Simulation summary

Compound  Symmetry  Case  Theory  Remark  Result  experiment
stishovite (SiO2)  -  -  PET-MAD-S 1.6 (machine-learned potential)  -  GH 221.6 GPa; VRH Young's modulus 529.4 GPa; stiffness matrix element C11 425.5 GPa; stiffness matrix element C12 176.4 GPa; stiffness matrix element C13 186.7 GPa; stiffness matrix element C33 723.1 GPa  shear modulus = 220 GPa (ultrasonic sound velocities), Young's modulus = 531 GPa (ultrasonic sound velocities), C11 = 453 GPa (stishovite (rutile structure), 298 K), C12 = 211 GPa (stishovite (rutile structure), 298 K), C13 = 203 GPa (stishovite (rutile structure), 298 K), C33 = 776 GPa (stishovite (rutile structure), 298 K)
MoP2  No. 12  -2% [010] uniaxial strain  MACE-MPA-0 (machine-learned potential)  -  ΔE vs. the undeformed cell 4.312 meV/atom; axial stress under uniaxial loading (tensile positive) -4.633 GPa  -
Ag9InAuBi  P3m1  -  PET-OMAD-S (machine-learned potential)  -  frequency of the lowest Γ-point optical mode (negative values denote imaginary frequencies) 51.34 cm⁻¹  -
Ni3PdSi4  No. 6  +2.4% [001] uniaxial strain  SevenNet-l3i5 (machine-learned potential)  -  atomic volume 13.0 Å³/atom  -
WCdMg2Te6  No. 87  -  DFT-PBE  doubtful: it includes the strain energy of another functional's geometry  ΔHf 0.08 eV/atom  -
AlInPAs  No. 160  (0001)-plane biaxial strain: -2%  PET-OMAD-S+D3(BJ) (machine-learned potential)  -  atomic volume 22.8 Å³/atom  -
RuMoWO9  No. 99  +2% biaxial strain in (110), no Poisson relaxation  DFT-PBEsol  doubtful  DOS within ~0.4 eV of EF 0.319 states/eV per atom  -
Fe7NiB4  Amm2  -  DFT-PBE  -  atomic volume 9.0 Å³/atom  -
Fe3MnNi2B6  Amm2  -  DFT-PBE  -  DOS within ~0.4 eV of EF 0.515 states/eV per atom; spin polarization ratio near the Fermi energy -22.78 %; highest spin moment of any atom 2.003 Bohr magnetons  -
Al4AsSb3  R3m  +3% biaxial strain in the (0001) plane  DFT-PBE  -  atomic volume 30.0 Å³/atom  -
Ni3Co3W2  No. 47  -  PET-OMat-S (machine-learned potential)  -  GH 100.7 GPa; VRH Young's modulus 266.1 GPa  -
MoTaSeTe3  No. 164  -  rev-vdW-DF2  -  atomic volume 24.8 Å³/atom  -